First-principles data

[DFT (r2SCAN)] MgPb3Sn2Se6 (space group C2/m, No. 12), at 4 GPa: cell volume per atom = 26 A^3/atom
[PET-OMat-S (machine-learned potential)] Nb4W (space group R-3m, No. 166) (remark: without LO-TO splitting): highest optical phonon frequency at Γ = 209 cm-1
[DFT (PBEsol)] BaSr5SSe3Te2 (space group Cm, No. 8): bulk modulus = 41 GPa
[DFT (LDA)] Ba2CoZnO2Se2 (space group P3m1), on the lattice of Sr2CoZnO2Se2: mean density of states in a window of roughly ±0.2 eV centred on E_F = 0.352 states/eV per atom, degree of spin polarisation around E_F = -74.46 %, largest local spin magnetic moment μ_spin = 2.213 μ_B
[PET-MAD-S 1.6+D3(BJ) (machine-learned potential)] K2InBiI6 (space group R-3, No. 148): formation enthalpy = -1.2 eV atom⁻¹
[DFT (PBEsol)] silver aluminum sulfide (AgAlS2) (space group R-3m, No. 166): cell volume per atom = 19 A^3/atom [measured: AgAlS2 (P3m1): volume 18.14 Å³/atom (diffraction)]
[EAM (force field)] MoAl (space group Pmma, No. 51): cell volume per atom = 18 A^3/atom
[DFT (LDA)] ordered InP0.6As0.2Sb0.2 (space group Cm, No. 8), +2.25% biaxial strain in the (001) plane: total energy per atom referenced to zero strain = 8.289 meV per atom, avg. in-plane stress (+ = tension) = 2.129 GPa
[HSEsol] TiAl2 (space group Cmcm, No. 63), on the lattice of MoAl2: mean density of states in a window of roughly ±0.2 eV centred on E_F = 0.461 states/eV per atom
[r2SCAN+D4] SrZnAl2O5 (space group C2, No. 5) (remark: without LO-TO splitting): highest optical phonon frequency at Γ = 898 cm-1
[rMS-RPBEl] Bi3S3O2 (space group I4/mmm, No. 139), -1.5% uniaxial strain along [100]: calculated E_g = 0.3 eV
[DFT (PBEsol)] Ba2SrSc (space group Pmmm, No. 47): mean density of states in a window of roughly ±0.2 eV centred on E_F = 1.391 states/eV per atom, Fermi velocity averaged over the Fermi surface = 2.287 10⁵ m/s, G_VRH = 10.07 GPa, E_VRH = 24.72 GPa, Drude plasma energy ħω_p averaged over directions = 2.507 eV, direction-averaged resistivity scaling figure of merit (ρ_0λ) = 26.42 10⁻¹⁶ Ω m²
[mBEEF] MgPb2SnTe4 (space group C2/m, No. 12) (remark: doubtful: it includes the strain energy of another functional's geometry): formation enthalpy = -0.5 eV atom⁻¹
[HISS] B1 zinc oxide, -1.5% uniaxial strain along [111]: calculated min. direct gap = 5.072 eV [measured: unstrained ZnO (P63mc): band gap 3.4 eV]
[hybrid DFT (HSE06)] KNa2VO4 (space group I-42m), at 2.5 GPa: calculated min. direct gap = 5.577 eV
[hybrid DFT (HSE06)] TaAu2 (space group P63/mmc), on the lattice of TaRh2: mean density of states in a window of roughly ±0.2 eV centred on E_F = 0.425 states/eV per atom